{"formula": "tetragonal cesium rubidium fluoride (Cs₂RbF₃)", "sg": "I4/mmm", "xc": "DFT (PBEsol)", "calculated minimum direct band gap [eV]": 5.547}
{"formula": "monoclinic GeSiN₂O", "sg": "Cc", "case": "+0.5% isotropic strain within the (001) plane", "xc": "MACE-MPA-0 (machine-learned potential)", "cell volume per atom [Å³/atom]": 13.3}
{"formula": "Ta2Ag", "sg": "P-3m1", "xc": "DFT-LDA", "density of states N(E) averaged over approximately E_F ± 0.2 eV [states/eV per atom]": 0.742, "Fermi-surface average of v_F [10⁵ m/s]": 4.685}
{"formula": "spinel cadmium aluminate", "experiment": "formation enthalpy -1917 kJ/mol (298 K, Kubaschewski's thermochemical tables)", "xc": "DFT-LDA", "remark": "doubtful: it includes the strain energy of another functional's geometry", "formation energy [eV/atom]": -2.95}